Calculated properties

YCa3NP2 (No. 71), uniaxial [001] strain of +1.5% / DFT-r2SCAN / cell volume per atom: 22.5 Å³ per atom
W5Al2C3 (R-3m), -3% biaxial strain in the (11-20) plane / PET-MAD-S 1.6 (machine-learned potential) / cell volume per atom: 12.3 Å³ per atom
PbAs (No. 12), uniaxial [001] strain of -4.5% / rev-vdW-DF2 / cell volume per atom: 29.9 Å³ per atom
zinc-blende GaN (No. 216), uniaxial [110] strain of -0.8% / Tersoff (force field) / cell volume per atom: 11.3 Å³ per atom; vs lab value: unstrained GaN (P63mc): volume 11.52 Å³/atom (diffraction)